First-principles data

GGA-PBE run on hexagonal MoCr2N3 [P-62m, no. 189], ordered, space group P-62m, 42% unlike pairs (remark: doubtful) finished: volume per atom = 8.9 Å³ per atom
DFT-LDA run on tantalum diselenide (TaSe2), free-standing 2D crystal, lattice fixed to that of VSe2 finished: calculated VBM–CBM gap = 0.00 eV
WC run on rhombohedral Tl3SbS3 [R3m, no. 160] finished: direction-averaged hole mass mh (harmonic mean) = 0.337 m0 [lab value: hole mass 0.88 m_e (heavy holes, 10 K, from exciton line shapes in wavelength-modulated reflection)]
SevenNet-0 (machine-learned potential) run on tetragonal Y2SrSi2 [P4mm, no. 99], uniaxial strain ε = -2% along [001] (remark: doubtful: it relaxed to a cell whose proportions differ from the given one's by over 8%) finished: volume per atom = 35.9 Å³ per atom
rigid-ion Morse (force field) run on tetragonal ZrAl2BaO6 [P4/mmm, no. 123] (remark: without LO-TO splitting) finished: ω_max(Γ) = 883 cm^-1
GGA-PBE run on monoclinic Co3RuN [C2, no. 5] finished: mean first-shell distance at the Co site = 1.857 Å
GGA-PBEsol run on orthorhombic TaHfSi4 [F222, no. 22] finished: average DOS within approximately ±0.2 eV of the Fermi level = 0.218 states/eV per atom
GGA-PBEsol run on C15 Pd2Ca [Fd-3m, no. 227] finished: average DOS within approximately ±0.2 eV of the Fermi level = 0.570 states/eV per atom, Hill shear modulus = 44.23 GPa, E_Hill = 116.9 GPa, c11 = 153.8 GPa, c12 = 87.06 GPa, c44 = 53.44 GPa